{"formula": "ZnSb2O6", "sg": "P42/mnm", "xc": "HSE06 hybrid DFT", "V/N [Å³/atom]": 11, "experiment": "volume = 11.19 Å³/atom (diffraction)"}
{"formula": "MgZn3O4", "sg": "Pmc21", "xc": "r2SCAN+rVV10", "magnetic moment per atom [μ_B/atom]": 0.0}
{"formula": "Hg2Mo3I7Br", "sg": "P-1", "xc": "r2SCAN+rVV10", "E-modulus [GPa]": 13}
{"formula": "LiBTeO5", "sg": "P-1", "xc": "r2SCAN meta-GGA", "V/N [Å³/atom]": 10}